Calculated properties

Experimentally, unstrained AgAlS2 (I-42d) has a band gap of 3.13 eV (single crystal, room-temperature gap). With DFT-HSE06, we obtain for silver aluminum sulfide [P3m1] ((10$\bar{1}$0) biaxial strain, ε = +1%) a computed band-gap energy of 2.71 eV.

Calculations on Ba$_{4}$SbCl$_{5}$ [Immm] with DFT-HSE06 yield a computed band-gap energy of 1.95 eV.